DFT results

Formula & Symmetry & Case & Theory & Remark & Result & measured \\
\hline
(11-20) ordered Ga0.6Al0.4P0.8Sb0.2 surface & No. 160 & 7.9 Å thick film & LDA & - & valence band maximum below the vacuum level 5.28 eV & - \\
Mg3HgZn2Te6 & No. 156 & thallium incorporated on the mercury sublattice, substituted fraction x = 1/4 & HSE06 & - & calculated HOMO-LUMO gap 0.000 eV & - \\
InGa5AlAs7 & No. 160 & neutral arsenic monovacancy (site 5 of 7), 42-site supercell & vdW-DF-cx & doubtful & total magnetization of the cell 0.000 Bohr magnetons; highest spin magnetic moment among all atomic sites 0.000 Bohr magnetons & - \\
(111) antifluorite Mg2Ge surface & No. 225 & 7.4 Å thick film & PBEsol & - & calculated band-gap energy 0.66 eV & bulk Mg2Ge (Fm-3m): band gap 0.57 eV (optical indirect gap) \\